Computed values

LiZrRhPb [F-43m], on the lattice of LiZrRhSn
functional: r²SCAN
calculated E_g^dir: 2.062 eV

Al3N4Sc [Amm2]
functional: HSE
calculated E_g^dir: 4.387 eV

Ca3SSe2 [Immm]
functional: HSE
calculated E_g^dir: 3.748 eV

BrCl3Sb4Se4 [P3m1], -3.6% uniaxial strain along [1-100]
functional: r²SCAN0
calculated E_g^dir: 2.313 eV

double perovskite Ca3O6W, +2.4% biaxial strain in the (100) plane, other dimensions held
functional: HSE
calculated E_g^dir: 4.916 eV
E(ε) − E(0): 13.39 meV per atom
average in-plane normal stress (+ tensile, − compressive): 6.551 GPa

Hg2Se3TeZn2 [Pm]
functional: B1WC
calculated E_g^dir: 0.708 eV

Br4Rb2Se [I4/mmm]
functional: evGW0@r²SCAN
calculated E_g^dir: 4.538 eV

NiAs-type MgSe
functional: DSH
calculated E_g^dir: 3.827 eV
expt.: MgSe (zincblende, F-43m): band gap 4.0 eV

Al5PAsSb3 [Imm2], at 1 GPa
functional: OFR2
calculated E_g^dir: 1.083 eV

Ba5SSe4 [Immm]
functional: r²SCAN+D3(BJ)
calculated E_g^dir: 2.470 eV

HfK2PbTe4 [P2/m], at 1.5 GPa
functional: GGA-PBEsol
calculated E_g^dir: 0.307 eV

GaIrMgZr [F-43m]
functional: evGW0@r²SCAN
calculated E_g^dir: 1.424 eV

Al2As2GaP [P3m1], at 2 GPa
functional: r²SCAN
calculated E_g^dir: 2.014 eV

AgZnAlTe3 [Cm]
functional: HSE
calculated E_g^dir: 1.540 eV

GaO6Sr2Ta [I4/m]
functional: r²SCAN+rVV10
calculated E_g^dir: 4.571 eV

BiCdF6Rb [P312], on the lattice of RbHgBiF6
functional: r²SCAN0
calculated E_g^dir: 7.088 eV

ClN3Pb [P2_1/m], +2.4% uniaxial strain along [001]
functional: HSE
calculated E_g^dir: 3.841 eV

CuInS4Si [I-4]
functional: r²SCAN+D4
calculated E_g^dir: 1.959 eV

Al2Se5 [C2/m], -1% uniaxial strain along [010]
functional: HSE06+D3(BJ)
remark: doubtful: the k-points may have missed a band edge, or a crossing of bands
calculated E_g^dir: 2.444 eV

Br6CsHgY [P312], at 1 GPa
functional: GW (G0W0 from r²SCAN)
calculated E_g^dir: 4.112 eV

CSi7 [I-42m]
functional: HSE
calculated E_g^dir: 0.982 eV

Mg2ZnO3 [Immm], +1.6% uniaxial strain along [001], other dimensions held
functional: HSE
calculated E_g^dir: 5.133 eV

delafossite AgInO2 [R-3m], +2% uniaxial strain along [11-20], other dimensions held
functional: HSE
calculated E_g^dir: 2.542 eV
expt.: unstrained AgInO2 (3-layer polytype, R-3m): smallest direct gap 3.0 eV (powder, diffuse reflectance)

Si3Sn [P-4m2]
functional: LMBJ
calculated E_g^dir: 1.016 eV

HfPbO4 [I-4m2], on the lattice of HfSnO4
functional: DFT-LDA
calculated E_g^dir: 2.389 eV

Cu2Se4ZnZr [I-42m], +1.5% shear strain between [001] and [100]
functional: HSE12
calculated E_g^dir: 2.157 eV

Ge2ZrTiO8 [Imm2], on the lattice of Hf2ZrTiO8
functional: optB88-vdW+U
calculated E_g^dir: 1.277 eV

Ba2LaNbO6 [C2/m], -1% uniaxial strain along [100]
functional: mBJ
calculated E_g^dir: 4.200 eV

CuScSe2 [C2/m]
functional: SCAN0
calculated E_g^dir: 2.501 eV

Cl6CsPbTl [P312]
functional: evGW@r²SCAN
calculated E_g^dir: 5.477 eV

Ba2SrSb2 [P-3m1]
functional: DD-RSH-CAM
calculated E_g^dir: 1.164 eV

Ga7Sb5As2 [R3m], at 2 GPa
functional: HSE
calculated E_g^dir: 0.296 eV